DFT results

InO6SbSr2 in P2_1/c, Y_Sr center, 12.5% Y doping; DFT-HSE06; calculated maximum gap around the Fermi energy 3.280 eV; calculated energy gap between occupied and unoccupied states 0.000 eV; vs lab value: InO6SbSr2 (P21/c): optical gap = 4.0 eV (roughly, leaving aside a weak absorption at lower energies, at room temperature, by diffuse reflectance, on a powder)
Zr3VIn2C2 in P3m1, P substituting for C (next to 3 V and 3 Zr), 1 in 8; SCAN+rVV10 (remark: doubtful: it includes the strain energy of another functional's geometry); substitutional energy -0.6 eV
InB4Sb5 in Cm, neutral In-on-Sb antisite (next to 3 B), 30-atom cell; DFT-PBEsol; average outward displacement of the defect's nearest neighbors 0.068 Å; maximum host-atom displacement 0.246 Å
VW3CN3 in P3m1, (11-20) surface, 4.3 Å film; DFT-HSE06; calculated bandgap 0.0 eV
ScCuIn in P63/mmc; DFT-PBEsol; cell volume per atom 18 A^3/atom
Nb8Pd in Fmmm, (001) surface, 20.6 Å film; r2SCAN+SOC (remark: doubtful: it includes the strain energy of another functional's geometry); surface energy σ 2.6 J/m²
Cu2S4SnZn in I-4, Rh_Sn center, site fraction 1/4; TM (remark: doubtful); M_tot per cell 1 μ_B; maximum spin magnetic moment on a single atom 0.549 μ_B
In3PdSc4 (110) in P4/mmm, slab thickness = 7.0 Å; DFT-r2SCAN; DOS within ~0.2 eV of EF 0.834 states/eV per atom